Calculations on MgGa₂GeN₄ in I4̄ (+0.75% biaxial strain in the (001) plane) with DFT (PBEsol) (remark: without LO-TO splitting) yield a highest optical phonon frequency at Γ of 688 1/cm.
Calculations on Ti3CrCN3 in Cm with DFT (r2SCAN) yield a density of electronic states g(E) within roughly 0.2 eV on either side of the Fermi level of 0.296 states/eV per atom, a spin polarisation of the electronic states near the Fermi level of -35.55 % and a largest atomic spin magnetic moment of 2.076 μ_B.
Calculations on Nb3B4 in Immm with DFT (PBE) yield a longest center-to-vertex distance in the Nb coordination polyhedron of 2.580 Å.
Calculations on the lanthanum palladium antimonide LaPd₂Sb₂ in P4/nmm (+0.5% biaxial strain in the (100) plane) with MACE-MPA-0 (machine-learned potential) yield a total energy per atom referenced to zero strain of 0.382 meV/atom and an average of the two in-plane principal stresses (tension taken as positive) of 0.515 GPa.
With PBE+U, we obtain for the cesium iron titanium oxide CsFeTiO₄ in Imm2 an E_form of -2.59 eV/atom.
With PET-OMat-S (machine-learned potential), we obtain for LaPt₂GeSn in Pmm2 (+3% uniaxial strain along [001]) a volume of 21.5 Å^3/atom.
With PET-OMat-S (machine-learned potential), we obtain for the tungsten molybdenum nitride WMoN₂ in P3m1 (-2.4% biaxial strain in the (0001) plane, other dimensions held) a total energy per atom referenced to zero strain of 34.09 meV/atom and an average of the two in-plane principal stresses (tension taken as positive) of -23.51 GPa.
With PET-OMat-S (machine-learned potential), we obtain for the zirconium titanium tungsten nitride ZrTiWN₃ in P3m1 a C44 of 173.4 GPa.
With DFT (PBEsol), we obtain for galena (PbS) (-1.2% uniaxial strain along [001]) a lowest Γ-point phonon frequency excluding acoustic modes (imaginary reported as negative) of 75.20 1/cm.
With DFT (PBEsol), we obtain for a nanosheet of BSb a computed band-gap energy of 0.32 eV.
Calculations on cubic double perovskite Ba₂BiTaO₆ (+3% uniaxial strain along [111]) with DFT (r2SCAN) yield a mh* (harmonic average over directions) of 0.366 m_e, a total energy per atom referenced to zero strain of 4.617 meV/atom and a uniaxial stress (+ tensile, − compressive) of 2.933 GPa.
With DFT (PBEsol), we obtain for BaScO2I in Cmcm a density of 4.832 g/cm³, a mean nearest-neighbour distance of 2.450 Å, a unit-cell edge length a of 6.043 Å, a b-axis length of 13.73 Å, a c lattice constant of 5.654 Å and a mean distance between the scandium site and the 4 closest atoms of 2.022 Å.
Calculations on the zirconium niobium silicide ZrNbSi₂ in Pmc2₁ with MACE-MPA-0 (machine-learned potential) yield a lowest Γ-point phonon frequency excluding acoustic modes (imaginary reported as negative) of 110.6 1/cm.
With optB88-vdW, we obtain for TaPtSe₂Te₂ in P2/m a volume of 27.1 Å^3/atom.
Calculations on SnSi5 in I-4m2 with DFT (LDA) yield a lowest Γ-point phonon frequency excluding acoustic modes (imaginary reported as negative) of 88.88 1/cm.
Calculations on the sodium scandium bismuth antimonide Na₂ScBiSb in P4/nmm (at 0.5 GPa) with rVV10 yield a density of electronic states g(E) within roughly 0.2 eV on either side of the Fermi level of 0.798 states/eV per atom.
Calculations on the cobalt telluride CoTe in P6₃/mmc with MACE-MPA-0 (machine-learned potential) (remark: without LO-TO splitting) yield a highest optical phonon frequency at Γ of 228 1/cm.
Calculations on the tin tungsten oxide SnWO₅ in I4mm (at 4 GPa) with DFT (PBEsol) yield a unit-cell edge length a of 5.266 Å, a c lattice constant of 9.030 Å, a density of 5.074 g/cm³, a mean nearest-neighbour distance of 1.839 Å, a minimum first-shell coordination distance d_min of Sn of 1.959 Å and a longest center-to-vertex distance in the Sn coordination polyhedron of 1.975 Å.
Calculations on the vanadium molybdenum selenide VMoSe₅ in I4mm with DFT (PBEsol) yield a density of 3.685 g/cm³, a mean nearest-neighbour distance of 2.313 Å, a unit-cell edge length a of 6.490 Å, a c lattice constant of 11.59 Å and a mean distance between the selenium site and the 2 closest atoms of 2.357 Å.
With PET-OMAD-S (machine-learned potential), we obtain for TaVN2 in P-6m2 a C44 of 199.1 GPa, a polycrystalline Poisson's ratio ν (Hill average) of 0.217, a longitudinal sound speed in the polycrystalline material of 7.300 km s⁻¹, an aggregate shear-wave velocity VS of 4.390 km s⁻¹ and a θD from elastic constants of 680.5 K.
Calculations on L21 AuAgZn₂ with vdW-DF-cx yield a volume of 15.3 Å^3/atom. Experimentally, it has a volume of 15.60 Å³/atom (diffraction).
With DFT (LDA), we obtain for the Ru-Ir-Cu-Al compound Ru₂Ir₂Cu₃Al₇ in P4mm (+2.4% biaxial strain in the (100) plane) a computed band-gap energy of 0.00 eV.
With GW (G0W0 from PBE), we obtain for the scandium gallium nitride ScGaN₂ in P3m1 a computed band-gap energy of 3.10 eV.
With RPBE+D3, we obtain for zinc-blende CdS in F-43m (+3% biaxial strain in the (111) plane, other dimensions held) (remark: doubtful) a mean electronic dielectric constant ε∞ of 6.106 and a n∞ (orientational average) of 2.471. Experimentally, unstrained CdS (hawleyite, F-43m) has a refractive index of 2.5 (at 589 nm). Experimentally, unstrained CdS (zincblende, F-43m) has an electronic permittivity of 5.27.
Calculations on a sheet of ZrSeTe with PET-OMAD-S (machine-learned potential) (remark: without LO-TO splitting) yield a highest optical phonon frequency at Γ of 241 1/cm.
Calculations on Ti3Zn in Pm-3m with DFT (PBEsol) (remark: doubtful) yield a ⟨vF⟩ of 1.900 10⁵ m/s.
Calculations on Si₄CGe₃ in Amm2 (+1.5% uniaxial strain along [100]) with DFT (PBEsol) yield a longest center-to-vertex distance in the Ge coordination polyhedron of 2.443 Å.
Calculations on MnP-type CrP (-3% biaxial strain in the (100) plane) with DFT (PBE) yield a unit-cell edge length a of 5.456 Å, a b-axis length of 2.971 Å, a c lattice constant of 5.764 Å, a density of 5.898 g/cm³, a mean nearest-neighbour distance of 2.300 Å and a minimum first-shell coordination distance d_min of Cr of 2.300 Å. Measurements on CrP (Pnma) find a = 5.36, b = 3.11, c = 6.02 Å (on the paper's own axes). Measurements on unstrained CrP (Pnma) find a density of 5.49 g/cm³ (X-ray).
With DFT (PBEsol), we obtain for the tantalum oxide Ta₂O₅ in I4/mmm a Hill-averaged shear modulus GH of 54.79 GPa, an aggregate Young's modulus Y (VRH) of 147.3 GPa and a total-energy difference E − E_Cmmm of 149.8 meV/atom. In the lab, Ta2O5 (phase not stated) shows a shear modulus of 58 GPa (effective C44 of textured sputtered film, surface acoustic waves) and a Young's modulus of 119 GPa (film, e-beam deposited on Co-Cr substrate).
With SCAN, we obtain for H₂Mg₂SiO₅ in Imm2 a conduction-band effective mass of 0.47 m_e.
With revTPSS, we obtain for NiCu5Al2 in R-3m (-3% biaxial strain in the (11-20) plane) a density of electronic states g(E) within roughly 0.2 eV on either side of the Fermi level of 0.303 states/eV per atom.
Calculations on Ge₃C in P3m1 (+1.6% biaxial strain in the (0001) plane, other dimensions held) with DFT (PBE) yield a computed band-gap energy of 0.00 eV.